- rock-salt SnSb [Fm-3m], -0.5% uniaxial strain along [001]: PBEsol lowest optical phonon at the zone centre (negative if imaginary) 84.52 cm⁻¹
- In3AsSb2 [Imm2]: PBE lowest optical phonon at the zone centre (negative if imaginary) 41.27 cm⁻¹
- Nb2KCsO6 [P4/mmm]: r2SCAN formation energy -2.62 eV per atom
- Ti2ZrHfO8 [Pmm2]: r2SCAN+D3(BJ)-ATM hole mass (harmonic mean over directions) 2.039 m_e
- PdCuSn2 [P-3m1]: SevenNet-0 (machine-learned potential) (remark: without LO-TO splitting) highest zone-center phonon frequency 199 cm⁻¹
- Na4SSe [Amm2]: PBE mean electron effective mass 0.20 electron masses
- VAg3 [Pm-3m]: PBE lowest optical phonon at the zone centre (negative if imaginary) 104.4 cm⁻¹
- reidite (ZrSiO4): PBE0@PBE computed band gap 7.05 eV [experiment: ZrSiO4 (I41/amd): band gap 7.1 eV (estimate from synchrotron-excited luminescence spectra)]
- omega-Ta [P6/mmm]: EAM (force field) volume 18.0 Å³ per atom [experiment: Ta (P-421m): volume 18.34 Å³/atom (diffraction)]
- orthorhombic tridymite (SiO2) [C2221], -1.5% uniaxial strain along [010]: PBE computed band gap 6.15 eV [experiment: unstrained SiO2 (phase not stated): band gap 9.0 eV (300 K)]
- HgCd5Te6 [P3m1]: PBEsol computed band gap 0.28 eV
- NiCoMoSi3 [R3m], +1.6% isotropic strain within the (0001) plane: PET-OMAD-S (machine-learned potential) energy relative to the unstrained cell 5.440 meV/atom, mean in-plane stress, positive in tension 3.905 GPa
- ZnCdSe2 [P3m1]: PBE formation energy -0.65 eV per atom
- MoSSe [P-6m2], -1% isotropic strain within the (0001) plane: LDA volume 17.8 Å³ per atom
- Zn4SSeTe2 [Pm]: PBE+D3(BJ) computed band gap 0.34 eV
- ReW3 [Pm-3n], -3% isotropic strain within the (001) plane: r2SCAN density of states within about 0.2 eV of the Fermi level 0.755 states/eV per atom
- Sn6SSe2Te3 [C2/m]: PET-OMat-S (machine-learned potential) volume 29.7 Å³ per atom
- Al4TeSeS2 [P3m1]: PBE+D3(BJ) density 3.231 g/cm³, mean distance to the nearest neighbour 2.440 Å, lattice constant a 3.726 Å, lattice constant c 32.37 Å, mean distance from the Al site to its 4 nearest neighbours 2.474 Å
- ZrHfO4 [P-4m2], ε_biax = -3% in the (001) plane, all other strains zero: PBEsol (remark: without LO-TO splitting) highest zone-center phonon frequency 719 cm⁻¹
- Sr2OsO2S2 [Imm2]: PBE computed band gap 0.00 eV
- WNbTa2C4 [P-6m2], ε_biax = -3% in the (0001) plane, all other strains zero: r2SCAN mean distance to the nearest neighbour 2.194 Å, shortest distance from C to its first shell of neighbours 2.172 Å, longest distance from C to its first shell of neighbours 2.253 Å
- CuPt-ordered InGaAs2 [R3m]: r2SCAN (remark: without LO-TO splitting) highest zone-center phonon frequency 249 cm⁻¹
- CuBa2Tl2O6 [Cmce]: AM05 density of states within about 0.4 eV of the Fermi level 0.144 states/eV per atom
- GeHf2N4 [P21/m]: PET-OMat-S (machine-learned potential) lowest optical phonon at the zone centre (negative if imaginary) -131.4 cm⁻¹
- Mo [Im-3m], external pressure of 3 GPa: LAK density of states within about 0.2 eV of the Fermi level 0.533 states/eV per atom, mean Fermi velocity 8.194 10⁵ m/s, Drude plasma energy (mean over directions) 8.195 eV, resistivity times mean free path, ρλ (mean over directions) 6.788 10⁻¹⁶ Ω m² [experiment: Mo (Im-3m): product of resistivity and mean free path 6.2 10⁻¹⁶ Ω m² (film, 295 K, by Fuchs' model, Fuchs-Sondheimer fit of resistivity against thickness); Mo (Im-3m) at ambient pressure: plasma energy 7.46 eV (by Drude fit to optical constants)]
- GeSiO4 [C2], -3.6% isotropic strain within the (001) plane: vdW-DF-cx mean electron effective mass 0.79 electron masses
- VO [I4/mmm], +5.4% shear, axes [110] and [001]: LAK largest spin moment on one atom 2.540 μB, energy relative to the unstrained cell 3.558 meV/atom, shear stress 2.195 GPa
- AlCuO2 [P3m1]: PBE (remark: without LO-TO splitting) highest zone-center phonon frequency 779 cm⁻¹ [experiment: AlCuO2 (delafossite, R-3m): highest zone-centre phonon 767 cm⁻¹ (powder, Raman spectroscopy)]
- BiNbLi2O6 [R3], R3 ordering, 50% unlike pairs: MACE-MPA-0+D3(BJ) (machine-learned potential) volume 11.9 Å³ per atom
- Cu2SrO2 [I41/amd], +1.6% isotropic strain within the (001) plane: rigid-ion Morse (force field) (remark: doubtful: it relaxed to a cell whose proportions differ from the given one's by over 8%) volume 14.0 Å³ per atom
- Fe2CoPd [P4/mmm]: revTPSS net magnetic moment 1.98 μB per atom
- ZrN [P63/mmc], ε_biax = -4.5% in the (0001) plane, all other strains zero: PET-OMat-S (machine-learned potential) energy relative to the unstrained cell 97.21 meV/atom, mean in-plane stress, positive in tension -31.14 GPa